Simulation summary

crystal; symmetry; system; theory; remark; result
TcSi23O48; C2, monoclinic; -; PBE0; the magnetic order is undecided; net magnetic moment 0.04 μB per atom
NiInSn; F-43m, cubic; -; r²SCAN; -; "density 8.27 g/cm³; energy above competing phases -25 meV/atom; cohesive energy 3.61 eV/atom; states at Fermi level 0.34 per eV per atom"
Co2Be3; R-3m, rhombohedral; -; r²SCAN; -; formation energy -0.14 eV per atom
MnIrSe; F-43m, cubic; -; r²SCAN; -; volume 17.6 Å³ per atom
CsCdAs; P6_3/mmc, hexagonal; -; HSE; -; theoretical least direct gap 0.47 eV
LiSrAlN2; P2_1/c, monoclinic; -; PBEsol ΔSCF, scaled to measurement; -; estimated energy of Ce³⁺'s lowest 4f-5d absorption 2.06 eV
tetragonal dimanganese boride; -; (0 0 1) slab, slab: large; learned potential, on a structure that it relaxed and DFT didn't; -; "adsorption energy of H by a learned potential, on a structure that it relaxed and DFT didn't -0.82 eV; adsorption energy of Cl by a learned potential, on a structure that it relaxed and DFT didn't -2.11 eV; adsorption energy of H less that of Cl by a learned potential, on a structure that it relaxed and DFT didn't 1.28 eV"
Sc3IrV4O16; C2/m; -; r2SCAN+U; -; formation energy -2.71 eV per atom
Hf4Ta12InSe7; P4mm, tetragonal; -; r2SCAN+rVV10; -; "density 12.73 g/cm³; energy above competing phases 95 meV/atom; cohesive energy 6.79 eV/atom; states at Fermi level 0.43 per eV per atom"
ThP2O7; P21; -; HSE; -; theoretical band gap 7.32 eV
Sr8Mn7TaSe8O48; C2; -; r2SCAN+U; -; bulk modulus 114 GPa
MgZnGeSeBrCl3; P3m1, trigonal; -; HSEsol; -; formation energy -1.23 eV per atom
YAlTe3; Cmc21; -; r2SCAN+rVV10; -; bulk modulus 26 GPa
Li9Zn7N8; F-43m, cubic; -; r²SCAN; -; theoretical band gap 0.00 eV
barium disilicate; P3_121, trigonal; -; r²SCAN; -; net magnetic moment 0.00 μB per atom
CuB3O5; P2_12_12_1, orthorhombic; -; HSE; -; formation energy -2.11 eV per atom
Dy3CdO2(BH4)2Br4F; Pm; -; r2SCAN+rVV10; -; volume 14.5 Å³ per atom
Mn2(TeO3)3; P212121; -; HSE; -; theoretical least direct gap 2.17 eV
NaBeN; P6_3/mmc, hexagonal; (11-21) slab; r²SCAN; -; surface energy 0.85 J/m²
1T''-niobium ditelluride; -; -; optB86b-vdW; -; formation energy -0.46 eV per atom
KGdHfO4; Pnma, orthorhombic; -; r²SCAN; -; "elongation of the equilibrium shape 1.31; flatness of the equilibrium shape 1.56; share of the equilibrium shape on its main form of face 40 %; mean surface energy of the equilibrium shape 0.88 J/m²; formation energy of a 5 nm particle -3.207 eV per atom; sphericity of the equilibrium shape 0.86"
Cs2LiGe3As; P2_13, cubic; -; HSE; -; net magnetic moment 0.00 μB per atom
La6Sn6V5S22; P-1; -; r2SCAN+D4; -; "density 4.85 g/cm³; states at Fermi level 0.13 per eV per atom"
InBi3; I-42d, tetragonal; -; r2SCAN+rVV10; -; theoretical band gap 0.00 eV
CaMnSiO5; C2/c, monoclinic; -; r²SCAN; -; "largest atomic moment 2.34 μB; magnetisation 0.00 T; lead of parallel spins over the best other order -47 meV per magnetic atom"
TlCo2PtO6; Cmcm, orthorhombic; -; r²SCAN; -; "density 7.16 g/cm³; energy above competing phases 90 meV/atom; cohesive energy 4.42 eV/atom; states at Fermi level 0.11 per eV per atom"
Mg2Sn3O8; P6_3mc, hexagonal; -; r²SCAN; -; bulk modulus 132 GPa
CoNi2B; Pnma, orthorhombic; (1 0 1) slab; r²SCAN; -; work function 4.59 eV
CuPdO3; Cmmm; -; r2SCANh; -; formation energy -0.57 eV per atom
BaHf2S4; P2_1/m, monoclinic; (1 2 -2) slab; r²SCAN; -; surface energy 0.50 J/m²
Nb2CoOsSn2; I-42d, tetragonal; (1 0 1) slab, spin-restricted; GGA-PBEsol; -; surface energy 1.91 J/m²
Nb5WOs2; P3121; -; r²SCAN; -; net magnetic moment 0.00 μB per atom